ordered Ni₂Ge₀.₅Sn₀.₅ in P6̄m2, pressure: 7.5 GPa | r2SCAN | lattice parameter a: 4.079 Å | unit-cell parameter c: 5.056 Å | mass per unit volume: 9.713 g/cc | mean nearest-neighbor separation: 2.389 Å
Sn₂AuIn in Fm3̄m | PET-OMat-S (machine-learned potential) | lowest optical phonon frequency at Γ (imaginary shown as negative): 30.66 cm⁻¹
RhCo₇ in C2/m, +1% axial strain in the [001] direction | PET-OMat-S (machine-learned potential) | ΔE vs. the undeformed cell: 0.757 meV/atom | tension-positive uniaxial stress: 2.198 GPa
HfZr₂VTe₈ in P3m1 | LDA | N(E) within ~0.4 eV of EF: 0.469 states/eV per atom | degree of spin polarisation around EF: 33.60 % | highest spin moment of any atom: 1.514 μ_B
BN in P6̄m2, +3% (0001) biaxial strain, out-of-plane dimension fixed | GW (G₀W₀@PBE) | calculated bandgap: 5.71 eV; vs measured: unstrained BN (P-6m2): optical gap 6.04 eV (deep-UV cryogenic micro-photoluminescence of the exciton)
half-Heusler TiNiSi | PBEsol | directional harmonic mean hole mass ⟨1/mh*⟩⁻¹: 1.142 mₑ | G_VRH: 101.0 GPa | Hill Young's modulus EH: 253.2 GPa | elastic stiffness coefficient c11: 290.6 GPa | elastic stiffness coefficient c12: 111.9 GPa
TiNiSi₂ in Pmn2₁ | PBE | N(E) within ~0.2 eV of EF: 0.379 states/eV per atom
GeTeO₄ in Cmmm | PET-MAD-S 1.6+D3(BJ) (machine-learned potential) | atomic volume: 11.8 Å³/atom
4H-Ag | PBEsol (remark: without LO-TO splitting) | maximum zone-center phonon frequency (no LO-TO splitting): 178 cm⁻¹
Zn₃S₂Se in C222, +2.4% axial strain in the [010] direction | PBE | ΔE vs. the undeformed cell: 2.614 meV/atom | tension-positive uniaxial stress: 2.166 GPa
Co₃Cu₅ in P2/m | SevenNet-0 (machine-learned potential) (remark: without LO-TO splitting) | maximum zone-center phonon frequency (no LO-TO splitting): 247 cm⁻¹
Ag₄In₄Se₇S in R3m | PBEsol | atomic volume: 21.4 Å³/atom
In₂GeS in R3m | SevenNet-0 (machine-learned potential) | atomic volume: 29.1 Å³/atom
ordered Ge₀.₇₅Sn₀.₂₅ in R3m | SevenNet-l3i5 (machine-learned potential) | atomic volume: 26.3 Å³/atom
Bi3SbSeTe5 in Cm, +2% biaxial strain in the (100) plane | PBE+D3(BJ) | atomic volume: 32.8 Å³/atom
ordered Ge₀.₅Si₀.₅O₂ in Cmmm, (001) biaxial strain, ε = +0.8% | PBE | lattice parameter a: 6.175 Å | b: 6.251 Å | unit-cell parameter c: 2.788 Å | mass per unit volume: 5.082 g/cc | mean nearest-neighbor separation: 1.828 Å | shortest bond length from Ge to its first coordination sphere: 1.871 Å
CsCaIBr₂ in P4/mmm | PBE | G_VRH: 9.50 GPa | Hill Young's modulus EH: 24.18 GPa | elastic stiffness coefficient c11: 39.64 GPa | elastic stiffness coefficient c12: 10.00 GPa | elastic stiffness coefficient c13: 6.88 GPa
ordered AlP₀.₆As₀.₄ in I4̄m2 | AM05 | formation energy per atom: -0.48 eV atom⁻¹
Ru₂RhPt in P3m1, -2.4% axial strain in the [11̄00] direction | PBEsol | ΔE vs. the undeformed cell: 11.22 meV/atom | tension-positive uniaxial stress: -11.13 GPa
HfMoN₂ in P6̄m2, pressure: 5 GPa | r2SCAN | atomic volume: 10.7 Å³/atom
ReMo₃S₈ in Imm2 | r²SCAN+rVV10 (remark: doubtful: it includes the strain energy of another functional's geometry) | formation energy per atom: -0.89 eV atom⁻¹
antifluorite Ag₂Te in Fm3̄m | LDA | atomic volume: 23.2 Å³/atom; vs measured: Ag2Te (P21/c): volume 22.58 Å³/atom (295 K, diffraction)
ordered GaTe₀.₅Se₀.₅ in P6₃mc, (0001) biaxial strain, ε = -1.5% | PBE+D3(BJ) (remark: without LO-TO splitting) | maximum zone-center phonon frequency (no LO-TO splitting): 295 cm⁻¹
Ga₂AlP₂As in I4̄m2 | GFN1-xTB (tight binding) | lowest optical phonon frequency at Γ (imaginary shown as negative): 72.09 cm⁻¹